DFT results

At the DFT-PBE level, rhombohedral Ag2TaNbO6 (R3, rhombohedral) (ε_biax = -2% in the (0001) plane) shows an out-of-plane strain normal to (0001) of 1.992 %.

According to DFT-PBEsol, Ga2Al2N3As (Pm) has a cell length a of 5.454 Å, a lattice parameter b of 3.329 Å, a c-axis length of 5.886 Å, a D_calc of 4.822 g/cc, a mean nearest-neighbour distance of 1.983 Å and a lattice parameter β (conventional cell) of 90.03 °.

According to DFT (LDA), In2GeSiO7 (Cm) (remark: doubtful: it includes the strain energy of another functional's geometry) has a formation enthalpy of -2.2 eV atom⁻¹.

According to MEAM (force field), Fe3Co (Cmmm) (-3% uniaxial strain along [010]) has an energy relative to the unstrained structure of 6.724 meV per atom and a uniaxial stress (tension positive) of -5.846 GPa.

According to PET-OMat-S (machine-learned potential), chalcopyrite silver gallium telluride has a stiffness matrix element C44 of 21.48 GPa, a Poisson's ratio (Voigt–Reuss–Hill average) of 0.325, a longitudinal wave velocity of the polycrystalline aggregate of 3.281 km/s, a transverse sound velocity v_t of the polycrystalline aggregate of 1.669 km/s and a θ_D from the mean sound velocity of 175.9 K. Measurements on it find a longitudinal speed of sound of 2.99 km/s and a Debye temperature of 212 K (chalcopyrite).

According to MACE-MPA-0 (machine-learned potential), orthorhombic TiGeO4 (Cmmm, orthorhombic) (same cell size and shape as SnGeO4) has a bulk elastic modulus of 136 GPa.

According to DFT-PBEsol, InAlSb2 (P-4m2) has a volume per atom of 32 Å³ per atom.

At the DFT-HSE06 level, an isolated sheet of GeSb2Te4 (GST124) (isotropic in-plane strain of -1%) (remark: doubtful) shows an ionization potential of 4.6 eV.

At the DFT-PBEsol level, orthorhombic NaNiO2 (sodium nickel oxide) (Cmcm, orthorhombic) (opposite spins on successive (001) layers) shows a D_calc of 4.798 g/cc and a mean nearest-neighbour distance of 2.007 Å. In experiments on NaNiO2 (monoclinic low-temperature form, C2/m), the density is 4.72 g/cm³.

At the DFT-PBE level, an isolated sheet of Pt3CdSe4 shows a mean nearest-neighbour distance of 2.486 Å, a distance between the outermost atomic planes of 1.811 Å, a cell length a of 6.877 Å and an avg. NN distance at the Cd site (4 neighbors) of 2.742 Å.

At the PBE+D3(BJ) level, trigonal In3B5Sb8 (P3m1, trigonal) shows a formation enthalpy of 0.4 eV atom⁻¹.

At the DFT-PBE level, L12 Fe3Ga (Pm-3m) (-1.6% uniaxial strain along [001]) shows a D_calc of 8.073 g/cc, a mean nearest-neighbour distance of 2.574 Å, a shortest Ga nearest-neighbour distance of 2.574 Å, a d_max from Ga to its first coordination shell of 2.604 Å and a mean lateral strain ε_lat of 0.747 %.